When AlGaNAs (space group No. 156) (at p = 6 GPa) is calculated with PET-OMat-S (machine-learned potential), the volume per atom is 16.0 Å^3/atom.
When SrYZn2Ga2 (space group P-3m1) is calculated with r2SCAN, the unit-cell parameter a is 4.457 Å, the unit-cell edge length c is 7.791 Å, the volumetric mass density is 5.535 g/cm³ and the mean NN distance is 2.792 Å.
When Zn₃Al (space group No. 221) (with the lattice vectors of AlPd₃) is calculated with r2SCAN, the mean NN distance is 2.738 Å and the average distance from the Zn site to its 12 nearest neighbors is 2.738 Å.
We ran PET-OMat-S (machine-learned potential) on rutile SnO₂ (space group No. 136) (+3.6% (110) biaxial strain, out-of-plane dimension fixed) and found that its strain energy E_s is 43.86 meV/atom and its direction-averaged in-plane stress σ_ip (positive for tension) is 14.07 GPa.
Measurements on Bi2LaLi3 (P-3m1) find a volume of 24.06 Å³/atom (200 K, diffraction). We ran MS1 on Bi₂LaLi₃ (space group No. 164) and found that its volume per atom is 24.0 Å^3/atom.
We ran HSE12s on AlMoB₄ (space group No. 191) and found that its DOS within ~0.2 eV of E_F is 0.275 states/eV per atom.
When AlGaCu₂Zr₂ (space group No. 187) (with the lattice vectors of Zr₂Pt₂GaAl) is calculated with HISS, the calculated band gap E_g is 0.00 eV.
When Mg2SSe (space group P-4m2) is calculated with PBEsol, the volume per atom is 24.3 Å^3/atom.
When ScK₂Cl₅ (space group No. 123) is calculated with r2SCAN+D3(BJ)-ATM+SOC (remark: doubtful), the electron effective mass is 2.56 m_0.
When ZnHgTe₂ (space group No. 160) is calculated with PBEsol (remark: doubtful: the gap is so narrow that the bands may be crossed or inverted), the calculated direct band gap is 0.074 eV.
As measured, PtTe (R-3m) has a highest zone-centre phonon of 185.1 cm⁻¹ (film, Raman). We ran r2SCAN+D3(BJ) on PtTe (space group No. 166) (uniaxial strain ε = +1.2% along [11̄00]) (remark: without LO-TO splitting) and found that its maximum zone-center phonon frequency (no LO-TO splitting) is 179 cm-1.
When Zn₂CdSTe₂ (space group No. 119) is calculated with vdW-DF3-opt2, the volume per atom is 27.3 Å^3/atom.
We ran EAM (force field) on Al₂WMo₃Ti₆ (space group No. 107) (remark: doubtful: it relaxed to a cell whose proportions differ from the given one's by over 8%) and found that its VRH shear modulus G is 55.31 GPa, its polycrystalline Young's modulus (Hill) is 146.2 GPa, its max. Γ phonon freq. (computed cell) is 289.9 cm-1, its ΔE_mix vs. P4/mmm Ti₃Mo₂Al and P4/mmm Ti₃W₂Al is -0.203 meV/atom, its Poisson's ratio (Voigt–Reuss–Hill average) is 0.322 and its speed of sound (longitudinal, polycrystalline) is 5.623 km s⁻¹.
We ran PBEsol on SnPbSi2O8 (space group Cmmm) (remark: without LO-TO splitting) and found that its maximum zone-center phonon frequency (no LO-TO splitting) is 793 cm-1.
We ran r2SCAN on Cd₂Nb (space group No. 191) and found that its ΔH_f is 0.31 eV/atom.
We ran HSE12s on Al₃InAs₂Sb₂ (space group No. 160) (with the lattice vectors of InAl₃P₂Sb₂) and found that its calculated direct band gap is 1.351 eV.